Compound & Space group & System & Method & Remark & Result & experiment \\
\hline
Cd2MnReO6 & Fm-3m & - & GGA-PBEsol & doubtful & electronic DOS in a window of about ±0.2 eV centered on the Fermi energy 0.502 states/eV per atom; spin polarization near the Fermi level 11.87 %; largest atomic spin magnetic moment 2.727 μ_B & - \\
monoclinic TiSi$_2$O$_6$ & C2 & +5.4% shear strain between [001] and [010] & LDA & doubtful & electron effective mass 6.16 mₑ & - \\
hexagonal V$_6$NiBi$_2$ & P$\bar{6}$2m & on the lattice of Ti6NiBi2 & LDA & - & computed bandgap 0.00 eV & - \\
C₁₂H₈AgN₅O₃ & C2 & - & r2SCAN+D3(BJ) & - & frequency of the lowest Γ-point optical mode (negative values denote imaginary frequencies) 19.22 1/cm & - \\
Ti3RuRh2 & P4/mmm & - & LDA & - & electronic DOS in a window of about ±0.2 eV centered on the Fermi energy 0.998 states/eV per atom & - \\
L12 AgCu$_3$ & Pm$\bar{3}$m & - & WC & - & atomic volume 12.8 Å³/atom & - \\
trigonal Sr$_3$TiAl$_2$O$_9$ & P$\bar{3}$m1 & +2% uniaxial strain along [0001] & CHGNet 0.3.0 (machine-learned potential) & - & atomic volume 11.7 Å³/atom & - \\
zircon GdVO$_4$ & - & -2.4% uniaxial strain along [001] & GGA-PBEsol & - & atomic volume 13.4 Å³/atom & unstrained GdVO4 (I41/amd): volume = 13.86 Å³/atom (293 K, diffraction) \\
trigonal Hg$_2$Cd$_4$S$_3$Se$_3$ & P3m1 & on the lattice of Hg2Zn4S3Se3 & r2SCANh & - & computed bandgap 1.22 eV & - \\
orthorhombic AgFeSnSe$_4$ & Imma & - & r²SCAN & - & E$_f$ -0.29 eV per atom & - \\
tetragonal Cu$_2$AlBSe$_4$ & I$\bar{4}$ & - & r2SCAN0 & - & atomic volume 19.1 Å³/atom & - \\
orthorhombic CsCoS$_2$ & Immm & - & PET-OMat-S (machine-learned potential) & doubtful: it relaxed to a cell whose proportions differ from the given one's by over 8%; without LO-TO splitting & maximum zone-center phonon frequency (no LO-TO splitting) 399 1/cm & - \\